Calculated properties

optB88-vdW run on trigonal TiAgAl2 [P3m1] finished: V/N = 17 A^3/atom
MACE-MPA-0 (machine-learned potential) run on Ti2CGe MAX phase [P6_3/mmc], at 3 GPa finished: V/N = 13 A^3/atom
LDA run on rock-salt PbTe [Fm-3m] finished: V/N = 32 A^3/atom [lab value: volume = 33.90 Å³/atom (diffraction)]
GFN1-xTB (tight binding) run on SnSi3 [P-4m2], -1.6% uniaxial strain along [100] finished: V/N = 24 A^3/atom
Stillinger-Weber (force field) run on sphalerite-type cadmium selenide, +2.4% biaxial strain in the (111) plane finished: V/N = 29 A^3/atom [lab value: unstrained CdSe (P63mc): volume = 28.05 Å³/atom (diffraction)]
EAM (force field) run on monoclinic AgCuAl2 [P2/m] (remark: doubtful: it relaxed to a cell whose proportions differ from the given one's by over 8%) finished: V/N = 16 A^3/atom
PBE run on alpha-magnesium finished: V/N = 23 A^3/atom [lab value: volume = 23.24 Å³/atom (diffraction)]
MEAM (force field) run on wurtzite AlN [P63mc], +2.4% biaxial strain in the (0001) plane finished: V/N = 11 A^3/atom [lab value: unstrained AlN (P63mc): volume = 10.43 Å³/atom (diffraction)]
revPBE run on trigonal WMoC [P3m1] finished: V/N = 13 A^3/atom
PBEsol run on purple plague (AuAl2) [Fm-3m] finished: V/N = 18 A^3/atom [lab value: volume = 18.00 Å³/atom (diffraction)]
PET-MAD-S 1.6 (machine-learned potential) run on c-boron nitride, at 4 GPa finished: V/N = 6 A^3/atom [lab value: BN (F-43m) at ambient pressure: volume = 5.91 Å³/atom (diffraction)]
PBE run on wurtzite gallium nitride [P6_3mc], +1.5% biaxial strain in the (0001) plane finished: V/N = 12 A^3/atom [lab value: unstrained GaN (P63mc): volume = 11.52 Å³/atom (diffraction)]
PBEsol run on zinc-blende BP [F-43m], at 4 GPa finished: V/N = 11 A^3/atom [lab value: BP (F-43m) at ambient pressure: volume = 11.77 Å³/atom (diffraction)]
r²SCAN run on tetragonal CuAl3 [I4/mmm] finished: V/N = 15 A^3/atom
PBE+D3(BJ) run on 2H-tin disulfide, -0.5% biaxial strain in the (0001) plane finished: V/N = 22 A^3/atom
LDA run on rhombohedral Sr2NCl (strontium nitride chloride) [R-3m] finished: V/N = 22 A^3/atom [lab value: volume = 22.81 Å³/atom (diffraction)]
PBEsol run on perovskite KMgF3 [Pm-3m] finished: V/N = 13 A^3/atom [lab value: volume = 12.70 Å³/atom (diffraction)]
PBE run on trigonal TiMoN [P3m1] finished: V/N = 12 A^3/atom
r2SCAN+rVV10 run on hexagonal LiO [P63/mmc], at 1.5 GPa finished: V/N = 8 A^3/atom [lab value: LiO (P63/mmc) at ambient pressure: volume = 8.37 Å³/atom (diffraction)]
PBEsol run on L12 PtCu3, at 3 GPa finished: V/N = 12 A^3/atom
PBEsol run on tetragonal PdPtGe [I-4m2] finished: V/N = 16 A^3/atom
PET-OMAD-S (machine-learned potential) run on tetragonal AlGa2P2As [I-4m2] finished: V/N = 21 A^3/atom
PBEsol run on CuAu-ordered Al0.5Ga0.5As [P-4m2] finished: V/N = 23 A^3/atom
PBE run on hcp osmium, at 3 GPa finished: V/N = 14 A^3/atom [lab value: Os (P63/mmc) at ambient pressure: volume = 13.99 Å³/atom (diffraction)]